At the PBEsol level, PbSnSbCl (space group R3m, #160) shows a volume of 29.7 Å³ per atom. At the MACE-MPA-0+D3(BJ) (machine-learned potential) level, ZrSiO4 (space group P312, #149) shows a volume of 23.8 Å³ per atom. As measured, ZrSiO4 (I41/amd) has a volume of 10.90 Å³/atom (diffraction). At the PBE level, AgAlSSe (space group R3m, #160) shows a volume of 24.1 Å³ per atom. According to LDA, δ′-LiAl3 has a volume of 15.6 Å³ per atom. At the PET-MAD-S 1.6 (machine-learned potential) level, pyrite-type NiS2 (space group Pa-3) (-1% biaxial strain in the (001) plane) shows a volume of 14.6 Å³ per atom. Experimentally, unstrained NiS2 (Pa-3) has a volume of 15.32 Å³/atom (295 K, diffraction). According to PBE, In2GaSb3 (space group Pm) (-1.5% uniaxial strain along [001]) has a volume of 34.0 Å³ per atom. According to PBEsol, hcp Co (space group P63/mmc, #194) (uniaxially strained by +2% along [0001]) has a volume of 10.4 Å³ per atom. Experiment gives unstrained Co (P63/mmc) a volume of 11.07 Å³/atom (diffraction). According to LDA, cubic CsPbF3 (space group Pm-3m, #221) has a volume of 21.0 Å³ per atom. Experiment gives it a volume of 21.77 Å³/atom (diffraction).